Simulation summary

Formula	Symmetry	System	Method	Remark	Calculated bandgap [eV]	experiment
delta-HAlO2	Pmn2_1	at 10 GPa	GW (G₀W₀@PBE)	-	9.10	-
ZnBi2Te4	-	sheet, +2.4% biaxial strain in its plane	revPBE	-	0.63	-
CuPt-ordered Ga2PAs	R3m	-	DFT-PBE	-	0.72	Ga2PAs (alloy, F-43m): band gap = 2.0 eV (300 K)
rock-salt PbSe	Fm-3m	-	GW (G₀W₀@PBE)	-	0.37	band gap = 0.26 eV (295 K, optical absorption edge)
CuGd2O4	I4/mmm	under uniaxial strain of -1% in the [001] direction	DFT-PBE	-	0.00	unstrained CuGd2O4 (I4/mmm): band gap = 1.41 eV (powder, diffuse reflectance)
ordered Ga0.5Sc0.5N	P3m1	cell parameters taken from GaAlN2	DFT-HSE06	-	4.53	-
SiO2	C2/c	-	HSE06@PBE	-	7.63	SiO2 (amorphous, fused silica): band gap = 9.0 eV (298 K)
Al2GaInO6	R3	-	HSE06@PBE	-	4.76	-
AuK5As2	P6_3/mmc	(10-10) in-plane biaxial strain of +1.6%, no out-of-plane cell relaxation	HSE06@PBE	-	0.90	-
Zn2HgCd3Te6	P3m1	-	DFT (LDA)	doubtful: the gap is so narrow that the bands may be crossed or inverted	0.05	-
AlBAs2	P-62m	-	DFT-HSE06	-	0.00	-
SnHf2Ba3O9	P-3m1	-	DFT (LDA)	-	4.28	-
WTe2	-	sheet	DFT-HSE06	-	1.53	-
GaAl5N6	P3m1	on the lattice of InAl5N6	DFT-HSE06	-	4.32	-
NiPtGe2	Pmn2_1	-	DFT-r2SCAN	-	0.00	-
cubic MnKF3	-	-	DFT-PBEsol	-	2.29	-